compound, space group, system, functional, remark, result, expt.
rhombohedral Zn₂In₂S₅, R3m, -, r2SCAN+rVV10, -, binding energy per atom relative to free atoms 3.45 eV/atom, -
hausmannite (Mn₃O₄), -, -, HSE06, -, formation enthalpy -1.97 eV/atom, formation enthalpy = -1387.8 kJ/mol (298 K)
hexagonal BaV₆O₁₁, P6₃/mmc, -, rVV10, -, net magnetization 0.56 Bohr magnetons per atom, -
EuIr2Si2, I4/mmm, -, RPBE, -, cell length a 4.140 Å; cell length c 10.273 Å, "a = 4.084, c = 10.111 Å (300 K, synchrotron powder diffraction)"
orthorhombic Cs₂AgVS₄, Fddd, -, revPBE+D3, -, average volume per atom 30.6 Å³/atom, volume = 30.87 Å³/atom (diffraction)
Fe2P-type Pt₂Ge, -, -, HSE06, -, cell length a 6.581 Å; cell length c 3.674 Å, "a = 6.683, c = 3.527 Å (Fe2P type)"
trigonal CsTa₃O₆(SeO₃)₂, P3̄m1, -, rev-vdW-DF2, -, average volume per atom 15.7 Å³/atom, "volume = 15.47 Å³/atom (293 K, diffraction)"
orthorhombic CsTmCdTe₃, Cmcm, after r2SCAN+rVV10 structural relaxation, HSE06, 4f levels left out, calculated band gap 2.17 eV, band gap = 2.01 eV (orthorhombic)
tetragonal PbBrF, P4/nmm, -, vdW-DF2, -, cell length a 4.300 Å; cell length c 8.031 Å, "a = 4.18, c = 7.59 Å"
hexagonal LaBr3, P63/m, -, revPBE+D3, -, formation enthalpy -2.06 eV/atom, "formation enthalpy = -208 kcal/mol, or -2.25 eV/atom (298 K)"
L21 Ni₂ZrAl, -, -, PBE, -, spin magnetic moment of Ni 0.00 μ_B, -
K2Hg(CN)4, Fd-3m, -, RPBE, -, aggregate shear modulus 3.46 GPa; isotropic Young's modulus 9.51 GPa; aggregate Poisson's ratio 0.375; stiffness matrix element C11 18.0 GPa; stiffness matrix element C12 10.1 GPa; stiffness matrix element C13 10.1 GPa, -